DFT results

| compound | system | experiment | functional | resistivity from phonons at 300 K (in the basal plane) [μΩ cm] | resistivity from phonons at 300 K (along c) [μΩ cm] | electron-phonon coupling constant λ | electrons' mean free path at 300 K [nm] |
|---|---|---|---|---|---|---|---|
| rock salt lanthanum monosulfide | +1% isotropic strain within the (001) plane | unstrained LaS (Fm-3m): resistivity 25 μΩ cm (295 K) | r²SCAN | 19.35 | 17.68 | 0.442 | 6.410 |